We ran DFT-r2SCAN on Ga4PAs3 (Amm2) and found that its calculated electronic band gap is 1.21 eV. In experiments on Ga4PAs3 (alloy, F-43m), the band gap is 1.72 eV (film, photoluminescence).
We ran rev-vdW-DF2 on HfPt2S2Se4 (Cm) and found that its mean atomic volume is 21.7 Å³/atom.
We ran DFT-HSE06 on LaY$_{2}$O$_{4}$ (lanthanum yttrium oxide) (Cmcm, no. 63) (-1.5% biaxial strain in the (001) plane) (remark: doubtful: the average over energy may be far from the value at the Fermi level itself, and can even change the other way) and found that its density of states N(E) averaged over approximately E$_{F}$ ± 0.4 eV is 0.121 states/eV per atom.
When SrMnP (strontium manganese phosphide) (P4/nmm, no. 129) is calculated with DFT-PBEsol, the net magnetization is 0.51 μB per atom.
When Nb$_{2}$PtS$_{4}$Se$_{2}$ (C2/m, no. 12) (+1.2% biaxial strain in the (010) plane) is calculated with GFN1-xTB (tight binding), the density of states N(E) averaged over approximately E$_{F}$ ± 0.2 eV is 0.304 states/eV per atom.
We ran HSEsol on NiCuAl intermetallic (Imma, no. 74) (at 6 GPa) (remark: doubtful: the k-mesh, or the interpolation on it, may be too coarse) and found that its density of states N(E) averaged over approximately E$_{F}$ ± 0.2 eV is 0.369 states/eV per atom.
When CsKCa$_{2}$Sb$_{2}$ (cesium potassium calcium antimonide) (P4mm, no. 99) is calculated with DFT-PBEsol, the hole eff. mass (directional harmonic avg.) is 0.845 m0, the Voigt–Reuss–Hill shear modulus is 8.39 GPa, the E$_{Hill}$ is 21.96 GPa, the elastic tensor component C$_{11}$ is 38.21 GPa and the elastic tensor component C$_{12}$ is 5.48 GPa.
We ran DFT-r2SCAN on LaAu$_{2}$Li$_{2}$ intermetallic (I4/mmm, no. 139) (+0.8% biaxial strain in the (001) plane) and found that its density of states N(E) averaged over approximately E$_{F}$ ± 0.2 eV is 0.453 states/eV per atom, its E$_{strain}$ is 0.729 meV per atom and its average of the two in-plane principal stresses (tension taken as positive) is 0.738 GPa.
We ran DFT-r2SCAN on Cu$_{10}$AlIn intermetallic (P$\bar{6}$2m, no. 189) (+2% biaxial strain in the (0001) plane, other dimensions held) and found that its density of states N(E) averaged over approximately E$_{F}$ ± 0.4 eV is 0.280 states/eV per atom, its E$_{strain}$ is 9.428 meV per atom and its average of the two in-plane principal stresses (tension taken as positive) is 6.210 GPa.
When B$_{2}$SbAs (Cm, no. 8) (+1% uniaxial strain along [100]) is calculated with GLLB-SC, the hole eff. mass (directional harmonic avg.) is 0.286 m0.
When H$_{4}$Pb$_{2}$CuO$_{4}$Br$_{2}$ (P4mm, no. 99) (on the lattice of H4Pb2CuO4Cl2) is calculated with TASK, the maximum local spin moment is 0.663 μB.
When NbMo intermetallic (C2/m, no. 12) is calculated with DFT-HSE06 (remark: without LO-TO splitting), the highest optical phonon frequency at Γ is 255 1/cm.